With TASK, we obtain for the (100) surface of lead tin sulfide Pb₂SnS₃ (Imm2) (8.3 Å slab) a calculated direct band gap of 1.978 eV.
With HISS, we obtain for the copper(III) oxide(010) surface (Fdd2) (11.9 Å slab) a calculated direct band gap of 2.165 eV.
With HSE06, we obtain for the (010) surface of scandium indium nitride ScIn₂N₃ (Immm) (9.3 Å slab) a calculated direct band gap of 1.584 eV.
With sX-LDA, we obtain for the (100) surface of RbAuSeS2 (C2/c) (12.1 Å film) (remark: doubtful: the cells may differ in a second way, such as a distortion that only some of them made, so their differences needn't come from the stated change) a calculated direct band gap of 2.215 eV.
With rMGGAC, we obtain for a sheet of HgHI (P1) (2 layers) a calculated direct band gap of 2.638 eV.
Calculations on the (001) surface of potassium thallium bromide K₂TlBr₃ (Immm) (20.9 Å slab) with HSE06 yield a calculated direct band gap of 4.481 eV.
Calculations on a sheet of P2S3 (Pmn21) (2 layers) with HSE06+D3 yield a calculated direct band gap of 3.561 eV.
Calculations on the AsAu₂RbS₄(001) surface (I222) (8.6 Å slab) with PBEsol yield a calculated direct band gap of 1.560 eV.
Calculations on the HfS₃SeSn(110) surface (Imm2) (5.2 Å slab) with HSE06 yield a calculated direct band gap of 2.032 eV.
Calculations on the (010) surface of gallium aluminum telluride GaAlTe₃ (Cc) (18.9 Å slab) with HSE06 yield a calculated direct band gap of 1.734 eV.
With HSE06, we obtain for the (001) surface of rubidium copper telluride RbCuTe₃ (C2/c) (11.5 Å slab) (remark: doubtful) a calculated direct band gap of 0.410 eV.
Calculations on the CaO₅TeZn(010) surface (C2/c) (9.2 Å slab) with HSE06 yield a calculated direct band gap of 3.345 eV.
Calculations on the (001) surface of barium phosphide Ba₅P₄ (Cmce) (4.2 Å slab) with HSE06 yield a calculated direct band gap of 0.923 eV.
Calculations on the ordered Cd₀.₅Hg₀.₅S(10-10) surface (R-3m) (7.1 Å slab) with HSEsol yield a calculated direct band gap of 1.162 eV.
Calculations on the GeSi₂(110) surface (I4₁/amd) (5.5 Å slab, dangling bonds saturated with H) with HISS (remark: doubtful: the cells may differ in a second way, such as a distortion that only some of them made, so their differences needn't come from the stated change) yield a calculated direct band gap of 2.953 eV.
Calculations on a nanosheet of zirconium titanium tin selenide ZrTi₂SnSe₈ (P2/m) (number of layers: 2) with HSE06+D3(BJ) yield a calculated direct band gap of 0.814 eV.
Calculations on the sodium actinium telluride NaAcTe₂ (R-3m) with N12-SX yield a calculated direct band gap of 3.040 eV.
With HSEsol, we obtain for the AsCa₂CdSb(100) surface (Cmc2₁) (4.4 Å slab) a calculated direct band gap of 0.845 eV.
With LDA, we obtain for the (111) surface of K2GeF6 (Fm-3m) (14.2 Å film) a calculated direct band gap of 6.196 eV.
Calculations on anatase TiO2 (I41/amd) with HSE12s yield a calculated direct band gap of 4.413 eV. Experimentally, it has a smallest direct gap of 3.5 eV (anatase).
With mBEEF, we obtain for vanadium pentoxide (C2/m) a calculated direct band gap of 2.287 eV. When V2O5 (Pmmn) is measured, the smallest direct gap is 2.3 eV (powder, diffuse reflectance).
Calculations on Cd2Zn3S5 (Cm) with PBEsol yield a calculated direct band gap of 1.492 eV.
Calculations on the (10-10) surface of In2AlPAs2 (P-3m1) (6.7 Å film) with mTASK yield a calculated direct band gap of 0.194 eV.
With N12-SX, we obtain for the Hg₃STe₂(100) surface (I-4m2) (4.5 Å slab) a calculated direct band gap of 1.531 eV.